Computed values

## orthorhombic Sn$_8$AuNi [C222], uniaxial strain ε = -1.5% along [010]
DFT-PBEsol results
unit-cell edge length a: 6.433 Å
cell length b: 11.26 Å
lattice parameter c: 6.442 Å
ρ$_{calc}$: 8.582 g/cm^3
mean nearest-neighbour distance: 2.709 Å
shortest Ni nearest-neighbour distance: 2.690 Å

## HgZn3S4 [P3m1]
DFT (r2SCAN) results
unit-cell edge length a: 3.879 Å
lattice parameter c: 12.92 Å
ρ$_{calc}$: 5.178 g/cm^3
mean nearest-neighbour distance: 2.355 Å

## monoclinic Au$_2$Rb$_2$I$_5$Cl [Cm]
DFT (r2SCAN) results
unit-cell edge length a: 13.38 Å
cell length b: 8.035 Å
lattice parameter c: 8.635 Å
ρ$_{calc}$: 5.145 g/cm^3
mean nearest-neighbour distance: 2.769 Å
interaxial angle β in the conventional cell: 120.9 degrees

## TaWSSe3 [P3m1], -1% uniaxial strain along [11-20]
PBE+D3(BJ) results
unit-cell edge length a: 3.320 Å
lattice parameter c: 12.53 Å
ρ$_{calc}$: 8.856 g/cm^3
mean nearest-neighbour distance: 2.515 Å
shortest W nearest-neighbour distance: 2.536 Å
maximum first-shell W–neighbour separation r$_{max}$: 2.544 Å

## orthorhombic Ti$_2$ZrHfO$_8$ [C222], uniaxial strain ε = +2% along [010]
DFT-PBEsol results
unit-cell edge length a: 5.456 Å
cell length b: 10.29 Å
lattice parameter c: 5.457 Å
ρ$_{calc}$: 5.350 g/cm^3
mean nearest-neighbour distance: 1.983 Å
shortest O nearest-neighbour distance: 1.970 Å

## Ag3Cu3Sn2 [Pm], -3% biaxial strain in the (001) plane
DFT-PBEsol results
unit-cell edge length a: 4.919 Å
cell length b: 4.383 Å
lattice parameter c: 5.875 Å
ρ$_{calc}$: 9.856 g/cm^3
mean nearest-neighbour distance: 2.717 Å
shortest Sn nearest-neighbour distance: 2.720 Å

## trigonal AlGaNAs [P3m1], +1% biaxial strain parallel to (0001)
DFT-PBEsol results
unit-cell edge length a: 3.596 Å
lattice parameter c: 5.957 Å
ρ$_{calc}$: 4.620 g/cm^3
mean nearest-neighbour distance: 2.065 Å
shortest Ga nearest-neighbour distance: 2.141 Å
maximum first-shell Ga–neighbour separation r$_{max}$: 2.141 Å

## orthorhombic Ti$_3$SrBa$_2$O$_9$ [Cmm2], -3.6% biaxial strain parallel to (010)
DFT-PBEsol results
unit-cell edge length a: 5.377 Å
cell length b: 17.09 Å
lattice parameter c: 3.854 Å
ρ$_{calc}$: 6.096 g/cm^3
mean nearest-neighbour distance: 2.092 Å
shortest O nearest-neighbour distance: 1.927 Å

## tetragonal AlPrGe [I4$_1$md]
DFT (LDA) results
unit-cell edge length a: 4.155 Å
lattice parameter c: 14.58 Å
ρ$_{calc}$: 6.349 g/cm^3
mean nearest-neighbour distance: 2.665 Å
observed: a = 4.25, c = 14.623 Å (295 K, powder X-ray diffraction)

## kyanite (Al$_2$SiO$_5$), at 3 GPa
DFT (r2SCAN) results
unit-cell edge length a: 5.539 Å
cell length b: 7.086 Å
lattice parameter c: 7.813 Å
ρ$_{calc}$: 3.727 g/cm^3
mean nearest-neighbour distance: 1.713 Å
shortest Si nearest-neighbour distance: 1.620 Å
observed: Al2SiO5 (P-1): a = 7.126, b = 7.852, c = 5.572 Å (single crystal, single-crystal X-ray diffraction, on the paper's own axes); Al2SiO5 (kyanite, P-1) at ambient pressure: density 3.62 g/cm³ (single crystal)

## hexagonal SnIn$_2$CuO$_6$ [P$\bar{6}$m2]
DFT (r2SCAN) results
unit-cell edge length a: 3.541 Å
lattice parameter c: 11.56 Å
ρ$_{calc}$: 6.719 g/cm^3
mean nearest-neighbour distance: 2.012 Å
shortest Cu nearest-neighbour distance: 1.924 Å
maximum first-shell Cu–neighbour separation r$_{max}$: 2.044 Å

## trigonal MoSiC$_2$ [P3m1], at 12 GPa
DFT-PBEsol results
unit-cell edge length a: 3.041 Å
lattice parameter c: 10.86 Å
ρ$_{calc}$: 5.654 g/cm^3
mean nearest-neighbour distance: 1.896 Å
shortest C nearest-neighbour distance: 1.848 Å
maximum first-shell C–neighbour separation r$_{max}$: 2.066 Å

## rhombohedral Al$_3$Ni [R$\bar{3}$m], -0.75% biaxial strain parallel to (0001)
DFT-PBEsol results
unit-cell edge length a: 2.795 Å
ρ$_{calc}$: 4.121 g/cm^3
mean nearest-neighbour distance: 2.531 Å
shortest Al nearest-neighbour distance: 2.443 Å
maximum first-shell Al–neighbour separation r$_{max}$: 2.829 Å
strain along the (0001) plane normal: 0.538 %
observed: unstrained Al3Ni (ε, Pnma): density 3.95 g/cm³

## hexagonal NiCrSb [P$\bar{6}$2m], -0.5% biaxial strain parallel to (0001)
DFT-PBEsol results
unit-cell edge length a: 6.413 Å
lattice parameter c: 3.899 Å
ρ$_{calc}$: 8.338 g/cm^3
mean nearest-neighbour distance: 2.548 Å
shortest Sb nearest-neighbour distance: 2.467 Å
maximum first-shell Sb–neighbour separation r$_{max}$: 2.737 Å

## alpha-Fe
DFT-PBEsol results
unit-cell edge length a: 2.789 Å
ρ$_{calc}$: 8.553 g/cm^3
mean nearest-neighbour distance: 2.415 Å
observed: a = 2.86 Å (bcc, 298 K), density 7.87 g/cm³ (α)

## GaAlSb2 [C2/m], -1% biaxial strain in the (001) plane
DFT (r2SCAN) results
unit-cell edge length a: 6.512 Å
cell length b: 4.959 Å
lattice parameter c: 6.546 Å
ρ$_{calc}$: 6.152 g/cm^3
mean nearest-neighbour distance: 2.809 Å
shortest Sb nearest-neighbour distance: 2.788 Å

## tetragonal FeBiO$_3$, at 2 GPa
rev-vdW-DF2 results
unit-cell edge length a: 3.703 Å
lattice parameter c: 4.670 Å
ρ$_{calc}$: 8.111 g/cm^3
mean nearest-neighbour distance: 1.991 Å
shortest O nearest-neighbour distance: 1.856 Å
maximum first-shell O–neighbour separation r$_{max}$: 1.955 Å
observed: FeBiO3 (R3c) at ambient pressure: density 8.31 g/cm³ (polycrystal, pycnometer)

## monoclinic Si$_3$GeSn$_2$ [Cm]
DFT (r2SCAN) results
unit-cell edge length a: 13.72 Å
cell length b: 4.091 Å
lattice parameter c: 5.858 Å
ρ$_{calc}$: 4.397 g/cm^3
mean nearest-neighbour distance: 2.453 Å
interaxial angle β in the conventional cell: 115.1 degrees

## orthorhombic SnHf$_2$GeO$_8$ [Immm], +1% biaxial strain parallel to (100)
DFT (r2SCAN) results
unit-cell edge length a: 6.214 Å
cell length b: 6.725 Å
lattice parameter c: 6.777 Å
ρ$_{calc}$: 7.932 g/cm^3
mean nearest-neighbour distance: 1.978 Å
shortest Hf nearest-neighbour distance: 2.050 Å

## orthorhombic V$_2$Mn$_3$O$_8$
PBE+U results
unit-cell edge length a: 6.331 Å
cell length b: 11.90 Å
lattice parameter c: 8.625 Å
observed: a = 6.247, b = 11.728, c = 8.491 Å (153 K, diffraction, on the paper's own axes)

## monoclinic V$_3$AgO$_2$F$_6$ [P2$_1$/c]
PBE+U results
unit-cell edge length a: 5.746 Å
cell length b: 5.000 Å
lattice parameter c: 10.73 Å
interaxial angle β in the conventional cell: 98.40 degrees

## NaCrO2 [C2/m], -3% biaxial strain in the (001) plane
DFT-PBEsol results
unit-cell edge length a: 4.894 Å
cell length b: 2.891 Å
lattice parameter c: 5.679 Å
ρ$_{calc}$: 4.635 g/cm^3
mean nearest-neighbour distance: 2.060 Å
shortest Na nearest-neighbour distance: 2.302 Å

## orthorhombic ZnSrAsI [Pmm2]
DFT-PBEsol results
unit-cell edge length a: 4.328 Å
cell length b: 5.118 Å
lattice parameter c: 6.705 Å
ρ$_{calc}$: 3.967 g/cm^3
mean nearest-neighbour distance: 2.721 Å

## rhombohedral HfTi$_3$CN$_3$ [R3m]
DFT-PBE results
unit-cell edge length a: 3.086 Å
lattice parameter c: 30.04 Å
ρ$_{calc}$: 7.562 g/cm^3
mean nearest-neighbour distance: 2.161 Å
shortest C nearest-neighbour distance: 2.155 Å
maximum first-shell C–neighbour separation r$_{max}$: 2.237 Å